InLaSe$_{2}$ (R3m, no. 160)
functional: rVV10
calculated lowest direct bandgap: 1.651 eV

K2AuBr2Cl2 (Cmmm), -0.5% biaxial strain in the (001) plane
functional: optB86b-vdW
density of states within about 0.2 eV of the Fermi energy: 0.427 states/eV per atom
E$_{strain}$: 0.257 meV/atom
avg. in-plane stress (+ = tension): -0.195 GPa

1T-TiS2 (P-3m1)
functional: LDA
volume per atom: 17.3 A^3/atom
measured: volume 19.14 Å³/atom (diffraction)

NbO (Pm-3m), +1% uniaxial strain along [111]
functional: r2SCAN
remark: without LO-TO splitting
maximum zone-center phonon frequency (no LO-TO splitting): 489 cm⁻¹

In$_{2}$Zn$_{2}$CoPdTi$_{2}$ (P$\bar{4}$m2, no. 115)
functional: PET-OMat-S (machine-learned potential)
lowest zone-center optical phonon frequency (negative if imaginary): 25.02 cm⁻¹

Sr4ZnIn (P4/mmm), +2.4% uniaxial strain along [001]
functional: PBEsol
remark: without LO-TO splitting
maximum zone-center phonon frequency (no LO-TO splitting): 112 cm⁻¹

Al$_{6}$OsFe$_{2}$Ti$_{2}$Hf (Cm, no. 8)
functional: r2SCAN
remark: doubtful
average electron effective mass: 0.44 m0

CsLiMnTe2 (I-4m2), -1.6% biaxial strain in the (001) plane
functional: PBEsol+U
remark: not the ground state
net magnetic moment μ: 1.00 μ_B/atom

SnInF$_{5}$ (Immm, no. 71), under biaxial strain of -0.75% in the (001) plane
functional: r2SCAN
volume per atom: 20.3 A^3/atom

Al$_{2}$GaPAs$_{2}$ (P3m1, no. 156), under biaxial strain of +2.4% in the (0001) plane
functional: PBEsol on HSE06 bands + spin-orbit coupling
orientation-averaged electron mobility at 300 K: 1770 cm² V⁻¹ s⁻¹
mean electron mobility in the plane of strain at 300 K: 2169 cm² V⁻¹ s⁻¹
μ$_{e}$,⊥(300 K) along the strain-plane normal: 972.7 cm² V⁻¹ s⁻¹
direction-averaged hole drift mobility at 300 K: 243.5 cm² V⁻¹ s⁻¹
average hole mobility in the strained plane at 300 K: 152.1 cm² V⁻¹ s⁻¹
hole mobility μ$_{⊥}$ at 300 K (perpendicular to the strain plane): 426.3 cm² V⁻¹ s⁻¹

W$_{4}$S$_{5}$Se$_{3}$ (P3m1, no. 156)
functional: GFN1-xTB (tight binding)
lowest zone-center optical phonon frequency (negative if imaginary): 16.34 cm⁻¹

3R-NbSe$_{2}$ (R3m, no. 160)
functional: optB88-vdW
volume per atom: 23.0 A^3/atom
measured: volume 21.62 Å³/atom (diffraction)

TiN (P$\bar{6}$2m, no. 189)
functional: HISS
lowest zone-center optical phonon frequency (negative if imaginary): 173.5 cm⁻¹

InAg (P4/nmm, no. 129)
functional: PBEsol
unit-cell parameter a: 3.089 angstrom
lattice constant c: 8.536 angstrom
crystallographic density D$_{x}$: 9.080 g/cm3
average distance from each atom to its closest neighbor: 2.926 angstrom

CAl$_{4}$Cl$_{6}$O (R3m, no. 160)
functional: HSE06+D3(BJ)
calculated band gap: 3.34 eV

ZnO (F-43m)
functional: rigid-ion Morse (force field)
volume per atom: 11.7 A^3/atom
measured: ZnO (P63mc): volume 11.90 Å³/atom (293 K, diffraction)

NiAl4Si (P4/mmm), on the lattice of PtAl4Si
functional: PBEsol+DMFT
largest long-lived d-shell local moment in the paramagnetic state: 0.036 μ_B
largest instantaneous d-shell moment m$_{inst}$: 0.970 μ_B
mass enhancement m*/m: 1.030

Hf2ZnN (P63/mmc), at 3 GPa
functional: HSE06
lowest zone-center optical phonon frequency (negative if imaginary): 49.16 cm⁻¹

PbSrF$_{6}$ (R$\bar{3}$m, no. 166), constrained to the SrGeF$_{6}$ lattice
functional: RS-DDH
calculated band gap: 7.44 eV

In$_{5}$IrLa (P4/mmm, no. 123)
functional: PBEsol
electrical resistivity at 300 K: 14.2 μΩ cm

4H-SiC, under biaxial strain of -0.5% in the (10$\bar{1}$0) plane
functional: HSE03
calculated band gap: 2.92 eV
measured: unstrained SiC (4H, P63mc): band gap 3.3 eV (indirect)

HfTiCAs (P6$_{3}$mc, no. 186)
functional: r2SCAN+SOC
volume per atom: 14.6 A^3/atom

GaAlN$_{2}$ (Pmc2$_{1}$, no. 26)
functional: r2SCAN
highest Γ-point phonon frequency of the simulation cell: 741.1 cm⁻¹
alloy formation enthalpy from the P63mc parent compounds AlN and GaN: 2.922 meV/atom

ZnAuTiSi (Pmmm, no. 47)
functional: PET-OMAD-S (machine-learned potential)
lowest zone-center optical phonon frequency (negative if imaginary): 88.87 cm⁻¹

NiPt$_{2}$W (I4/mmm, no. 139)
functional: PET-OMat-S (machine-learned potential)
lowest zone-center optical phonon frequency (negative if imaginary): 107.6 cm⁻¹

Ag$_{4}$Si (I$\bar{4}$2m, no. 121)
functional: LDA
volume per atom: 16.8 A^3/atom

KAgPbF6 (P312)
functional: SevenNet-0 (machine-learned potential)
K$_{0}$: 25 GPa

MgGeP$_{2}$O$_{8}$ (C2/m, no. 12), +1% uniaxial deformation along [001]
functional: HSE06
calculated band gap: 5.53 eV

Mo$_{2}$TaC (P6$_{3}$/mmc, no. 194)
functional: WC
remark: doubtful: it includes the strain energy of another functional's geometry
formation energy per atom: -0.05 eV atom⁻¹

CuAu-I-type MnPt, +0.8% uniaxial deformation along [001]
functional: rev-vdW-DF2
net magnetic moment μ: 0.00 μ_B/atom

NbTi$_{2}$Te$_{2}$ (I4/mmm, no. 139)
functional: r2SCAN+D3(BJ)
density of states within about 0.2 eV of the Fermi energy: 0.532 states/eV per atom
modulus of rigidity (Hill average): 37.10 GPa
aggregate Young's modulus Y (VRH): 92.13 GPa
elastic modulus C$_{11}$: 173.9 GPa
elastic modulus C$_{12}$: 83.90 GPa
elastic modulus C$_{13}$: 13.19 GPa

InZnAuBa (R3m, no. 160)
functional: HSE06
lowest zone-center optical phonon frequency (negative if imaginary): 57.48 cm⁻¹